{"formula": "tetragonal LaCrBC", "sg": "P4₁", "xc": "GGA-PBE", "largest spin moment on one atom [μB]": 2.100}
{"formula": "orthorhombic La-Co-Sn compound La₃Co₂Sn₇", "sg": "Cmmm", "xc": "GGA-PBE", "largest spin moment on one atom [μB]": 0.000}
{"formula": "orthorhombic Li₂MnCl₄ (lithium manganese chloride)", "sg": "Cmmm", "xc": "r2SCAN+rVV10", "largest spin moment on one atom [μB]": 4.405}
{"formula": "tetragonal lithium manganese(II) phosphate", "sg": "I-4", "xc": "PW91", "largest spin moment on one atom [μB]": 4.558, "energy relative to the Pnma structure [meV/atom]": 34.01, "experiment": "LiMnPO4 (Pnma): ordered moment 4.29 μB (for Mn)"}
{"formula": "tetragonal Sn₂VO₄ (tin vanadium oxide)", "sg": "P4₂/mbc", "xc": "r2SCAN meta-GGA", "largest spin moment on one atom [μB]": 1.080}
{"formula": "Sc4Mn2Ni2Ge3", "sg": "Cmcm", "xc": "GGA-PBE", "largest spin moment on one atom [μB]": 2.760}
{"formula": "tetragonal Li₂VOF₃", "sg": "P4₁", "xc": "PBE+U", "largest spin moment on one atom [μB]": 1.930}
{"formula": "cubic La₂Mn₂O₇ (lanthanum manganese oxide)", "sg": "Fd-3m", "xc": "LDA+U", "largest spin moment on one atom [μB]": 3.082}
{"formula": "monoclinic Sr₃V₂ReO₉ (strontium vanadium rhenium oxide)", "sg": "C2", "xc": "r2SCAN meta-GGA", "largest spin moment on one atom [μB]": 1.500}
{"formula": "hexagonal RbFeCl₃ (rubidium iron chloride)", "sg": "P6₃/mmc", "case": "-1% isotropic strain within the (0001) plane", "xc": "r2SCAN meta-GGA", "largest spin moment on one atom [μB]": 3.541, "energy relative to the unstrained cell [meV/atom]": 0.686, "mean in-plane stress, positive in tension [GPa]": -0.470, "experiment": "unstrained RbFeCl3 (P63/mmc): ordered moment 2 μB (for Fe, 1.6 K, neutron powder diffraction)"}
{"formula": "NiPS3", "sg": "C2/m", "case": "+3% biaxial strain in the (001) plane, other dimensions held", "xc": "PBE+D3(BJ)", "largest spin moment on one atom [μB]": 1.118, "energy relative to the unstrained cell [meV/atom]": 16.89, "mean in-plane stress, positive in tension [GPa]": 5.014, "experiment": "unstrained NiPS3 (monoclinic layered honeycomb, C2/m): ordered moment 1.05 μB (for Ni, quoted from earlier experiment)"}
{"formula": "orthorhombic Sr₄MnVO₈ (strontium manganese vanadium oxide)", "sg": "Cmmm", "xc": "PBE+U", "largest spin moment on one atom [μB]": 3.810}